DFT results

1. Nb3Al5 in Cmmm: BEEF-vdW density of states within about 0.2 eV of the Fermi level 0.490 states/eV per atom
2. CuAu2Mo in P4mm, No. 99: PBEsol density of states within about 0.2 eV of the Fermi level 0.554 states/eV per atom, shear modulus (Hill average) 50.54 GPa, Young's modulus (Hill average) 139.8 GPa, elastic constant C11 293.3 GPa, elastic constant C12 155.5 GPa, elastic constant C13 170.6 GPa
3. AlB2-type chromium diboride: PBEsol+DMFT largest lasting moment of a d shell in the paramagnet 1.055 μB, largest instantaneous moment of a d shell 2.147 μB, mass enhancement of the quasiparticles 2.602
4. FeTi4 in I4/m, No. 87: HSE06 lowest optical phonon at the zone centre (negative if imaginary) -66.49 cm⁻¹
5. cinnabar-type HgSe in P3221, +1.5% biaxial strain in the (11-20) plane: rVV10 volume 28.1 Å³ per atom [measured: unstrained HgSe (F-43m): volume 27.98 Å³/atom (diffraction)]
6. TaRbF3 in Pm-3m, No. 221: r2SCAN+SOC density of states within about 0.2 eV of the Fermi level 1.016 states/eV per atom
7. Au2Cs4SbP in Amm2, No. 38: PBEsol (remark: doubtful) static permittivity 14.5
8. Gd2O2S in P-3m1, on the lattice of Er2O2S: r2SCAN lowest optical phonon at the zone centre (negative if imaginary) 113.5 cm⁻¹
9. CdAlAsS in R3m: PBEsol energy of formation -0.57 eV per atom
10. AlBN2 in Cm, at 4.5 GPa: PBEsol on HSE06 bands + SOC electron mobility at 300 K (mean over directions) 141.8 cm²/(V s)
11. hawleyite (cadmium sulfide), uniaxial strain ∥ [111]: +0.8%: HSE06 theoretical smallest direct gap 1.778 eV [measured: unstrained CdS (sphalerite, F-43m): band gap 2.42 eV (298 K)]
12. aluminum telluride in Cc, No. 9, 1 GPa: TPSSh theoretical band gap 2.10 eV [measured: Al2Te3 (phase not stated) at ambient pressure: band gap 2.4 eV]